| crystal | symmetry | system | functional | remark | result | experiment |
|---|---|---|---|---|---|---|
| YSc2GaN4 | Pmm2 | using the YIn2GaN4 cell parameters | PET-OMAD-S (machine-learned potential) | - | lowest zone-centre optic mode frequency (negative when imaginary) 114.8 cm^-1 | - |
| CaHfAu2 | P4/mmm | - | HSE06 | - | lowest zone-centre optic mode frequency (negative when imaginary) 66.52 cm^-1 | - |
| Hf2SnGeO8 | Cmm2 | - | WC | - | electron effective mass 0.41 m0 | - |
| HfZrCN | P-6m2 | - | PBEsol | without LO-TO splitting | maximum zone-center phonon frequency (no LO-TO splitting) 693 cm^-1 | - |
| BaMg3O4 | Pm-3m | - | HSE06 | - | density 4.226 g/cm3; average nearest-neighbor distance 2.379 angstrom; length of lattice vector a 4.759 angstrom; average distance d_avg from Mg to the 6 nearest atoms 2.379 angstrom; average distance d_avg from Ba to the 6 nearest atoms 2.379 angstrom | - |
| CaHfSb | P4/nmm | - | PET-OMAD-S (machine-learned potential) | - | average volume per atom 25 Å^3/atom | - |
| Al4PBiSb2 | P-4m2 | - | HSE06 | - | average volume per atom 27 Å^3/atom | - |
| half-Heusler ScPtSb | F-43m | - | PET-OMAD-S (machine-learned potential) | - | bulk modulus B 110 GPa | - |
| Ga4BAs3Sb2 | Cm | - | PET-OMat-S (machine-learned potential) | - | arithmetic mean of the Voigt and Reuss shear moduli 38.68 GPa; Young's modulus (Voigt–Reuss–Hill average) 95.57 GPa; Poisson's ratio (Voigt–Reuss–Hill average) 0.235; estimated Vickers hardness (empirical correlation) 5.841 GPa; speed of sound (longitudinal, polycrystalline) 4.593 km s⁻¹; transverse sound velocity vt of the polycrystalline aggregate 2.702 km s⁻¹ | - |
| V2Cr3 | I4/mmm | (110) in-plane biaxial strain of +0.5% | r²SCAN | - | average volume per atom 12 Å^3/atom | - |
| Pb4Cd2SnTe7 | R3m | - | HSE06 | - | theoretical lowest direct bandgap 0.924 eV | - |
| LiNbRhIn | F-43m | - | r²SCAN | - | heat of formation -0.5 eV/atom | - |
| Ga5AlN6 | P3m1 | - | r2SCAN+SOC | - | average volume per atom 11 Å^3/atom | - |
| BaCu2GeS3Se | P1 | - | r²SCAN | - | electron effective mass 0.47 m0 | - |
| Zn2TiGeO6 | R3 | - | r²SCAN | - | average volume per atom 10 Å^3/atom | - |
| Li2O (lithium oxide) | P-3m1 | - | rev-vdW-DF2 | without LO-TO splitting | maximum zone-center phonon frequency (no LO-TO splitting) 528 cm^-1 | Li2O (antifluorite, Fm-3m): highest zone-centre phonon = 520 cm⁻¹ (powder, Raman spectroscopy) |
| NaGeAs | R3m | - | N12 | - | theoretical band gap Eg 0.3 eV | - |
| PtPdSi4 | P4/mmm | 15 GPa | HSE06 | without LO-TO splitting | maximum zone-center phonon frequency (no LO-TO splitting) 478 cm^-1 | - |
| PNO | P32 | - | MS1 | - | heat of formation -1.2 eV/atom | PNO (alloy, I-42d): formation enthalpy = -371.7 kJ/mol (298 K, high-temperature solution calorimetry in sodium molybdate melt) |
| ordered Ba2Si0.5Ge0.5S2Se2 | Pm | - | vdW-DF-cx | doubtful: it includes the strain energy of another functional's geometry | heat of formation -1.6 eV/atom | - |
| Ba4SbBiO | I4mm | - | PBEsol | without LO-TO splitting | maximum zone-center phonon frequency (no LO-TO splitting) 242 cm^-1 | - |
| Zr6NiIn2 | P-62m | - | HSE06 | - | theoretical band gap Eg 0.0 eV | - |
| PbZnSe2 | Cm | using the CdZnSe2 cell parameters | PBEsol | without LO-TO splitting | maximum zone-center phonon frequency (no LO-TO splitting) 264 cm^-1 | - |
| Au3Sb | I4/mmm | - | r²SCAN | - | density 15.22 g/cm3; average nearest-neighbor distance 2.985 angstrom; length of lattice vector a 4.222 angstrom; lattice constant c 8.722 angstrom; average distance from the Au site to its 12 nearest neighbors 3.018 angstrom | - |
| SrCoF6 | R-3m | - | PET-OMat-S (machine-learned potential) | without LO-TO splitting | maximum zone-center phonon frequency (no LO-TO splitting) 581 cm^-1 | - |
| BiNbO4 (bismuth niobate) | P2/c | - | PBEsol | - | lowest zone-centre optic mode frequency (negative when imaginary) 66.27 cm^-1; average high-frequency dielectric constant 6.997; orientationally averaged refractive index in the long-wavelength limit 2.645 | - |
| Ag2BiGaTe4 | I-4 | - | r²SCAN | - | harmonic average of the effective mass of holes over crystal directions 0.492 m0 | - |
| ordered CdGe0.5Si0.5Sb2 | I-4 | - | r²SCAN | - | density 5.449 g/cm3; average nearest-neighbor distance 2.660 angstrom; length of lattice vector a 6.373 angstrom; lattice constant c 12.20 angstrom; average distance from the Sb site to its 4 nearest neighbors 2.724 angstrom | - |
| Rb2ZnO2 | I4/mmm | - | LDA | - | lowest zone-centre optic mode frequency (negative when imaginary) 47.38 cm^-1 | - |
| Rb2AcYTeS3 | Pm | - | TM | - | harmonic average of the effective mass of holes over crystal directions 0.553 m0; Rb2AcYTe4–Rb2AcYS4 mixing energy (P2/m endmembers as reference) 16.48 meV atom⁻¹ | - |
| Li2PdGa | F-43m | - | PBEsol | - | N(E) within ~0.2 eV of EF 0.358 states/eV per atom; Fermi-surface average of vF 8.669 10⁵ m/s; free-carrier plasma energy averaged over all directions 7.459 eV; direction-averaged ρλ 8.202 10⁻¹⁶ Ω m² | - |
| Al4CO4 (aluminum tetraoxycarbide) | Cmc21 | - | vdW-DF2 | - | heat of formation -2.7 eV/atom | formation enthalpy = -2303 kJ/mol (powder, 298.15 K, vapour pressure measurements) |